Calculated properties

1. hcp Mg (P63/mmc, hexagonal), at 0.5 GPa: GGA-PBEsol mean magnitude of the group velocity on the Fermi surface 10.35 10⁵ m/s, G_VRH 21.04 GPa, aggregate Young's modulus Y (VRH) 53.71 GPa, elastic modulus C11 70.15 GPa, elastic modulus C12 29.66 GPa, elastic modulus C13 21.93 GPa [expt.: Mg (P63/mmc) at ambient pressure: shear modulus 16.5 GPa (298 K), C11 59.43 GPa (single crystal, 298 K, adiabatic, ultrasonic pulse), C12 25.61 GPa (single crystal, 298 K), C13 21.7 GPa (experimental value quoted from the AIP Handbook); Mg (hcp, P63/mmc) at ambient pressure: Young's modulus 44 GPa (293 K)]
2. zinc-blende CdTe (F-43m), -0.5% biaxial strain in the (110) plane: GW (G0W0 from PBEsol) calculated direct gap E_g,dir 1.318 eV [expt.: unstrained CdTe (β, F-43m): band gap 1.44 eV (300 K)]
3. Cu2AgNi (I4/mmm, tetragonal): PET-OMat-S (machine-learned potential) V/N 13 A^3/atom
4. Ga3BP4 (P-43m): GGA-PBE m_h* (harmonic average over directions) 0.317 m₀